Task: estimate the rSCAN result for cubic perovskite barium ruthenium trioxide (Pm-3m).
Answer: net magnetization 0.46 μB per atom
Experiment gives it a saturation moment per atom of 0.16 μB (3C cubic perovskite).

Q: What does PBE give for K2ReF4Cl2 (P4/mmm) (4.5 GPa) (remark: doubtful)?
A: The average DOS within approximately ±0.2 eV of the Fermi level is 0.415 states/eV per atom.

Q: What does PBE give for RhCo3Si4 (R3) (+2.4% biaxial strain in the (0001) plane)?
A: The volume is 11.9 Å³ per atom.

Task: estimate the PBE result for Si11C (Pm) (+1% biaxial strain in the (001) plane, other dimensions held).
Answer: average DOS within approximately ±0.4 eV of the Fermi level 0.064 states/eV per atom, strain energy 2.564 meV/atom and direction-averaged in-plane stress σ_ip (positive for tension) 2.224 GPa

Q: What does PBEsol give for tungstia (WO3) (Pm-3m) (biaxially strained by +1% in the (110) plane)?
A: The volume is 14.0 Å³ per atom.
Measurements on unstrained WO3 (P21/c) find a volume of 13.22 Å³/atom (diffraction).

Task: estimate the PBEsol result for MgCdSn2O6 (R3) (+1.5% biaxial strain in (10-10), no Poisson relaxation).
Answer: hole conductivity effective mass (directional harmonic mean) 2.234 mₑ, strain energy 4.698 meV/atom and direction-averaged in-plane stress σ_ip (positive for tension) 4.408 GPa

Task: estimate the PBE+D3 result for zinc-blende indium monoantimonide (under uniaxial strain of -1% in the [110] direction).
Answer: strain energy 0.549 meV/atom and axial stress under uniaxial loading (tensile positive) -0.523 GPa

Q: What does PBEsol give for indium(II) selenide (InSe) (Pnnm)?
A: The Hill shear modulus is 19.13 GPa, the Young's modulus E in the Hill approximation is 47.92 GPa, the VRH Poisson's ratio is 0.252, the longitudinal sound velocity v_l (polycrystalline) is 3.026 km/s and the aggregate shear-wave velocity V_S is 1.742 km/s.